First-principles data

Compound  Symmetry  Case  Theory  Calculated band gap [eV]  experiment
Hg<sub>3</sub>SeTe<sub>2</sub>  P-3m1, #164  using the Cd<sub>3</sub>SeTe<sub>2</sub> cell parameters  DFT (PBE)  0.00  -
ZrSi<sub>7</sub>C<sub>8</sub>  P3m1, #156  -  HSE06@PBE  1.75  -
ordered CdSe<sub>0.5</sub>Te<sub>0.5</sub>  P-4m2, #115  -  HSE06 hybrid DFT  1.12  -
CdIn2S4  Fd-3m  -  DFT (PBEsol)  1.17  band gap = 2.3 eV (thiospinel, powder, UV-vis/NIR diffuse reflectance)
Ga2SeS  -  sheet  HSE06@PBE  3.21  -
Mo2SeTe3  -  sheet, +1% uniaxial strain in its plane, at right angles to a shortest lattice vector  HSE06 hybrid DFT  1.73  -
BaAl<sub>4</sub>  I4/mmm, #139  (001) biaxial strain, ε<sub>∥</sub> = +4.5%, ε<sub>⊥</sub> = 0  DFT-LDA  0.00  -
HfZrTiN<sub>3</sub>  Imm2, #44  +1.5% [100] uniaxial strain  DFT-LDA  0.00  -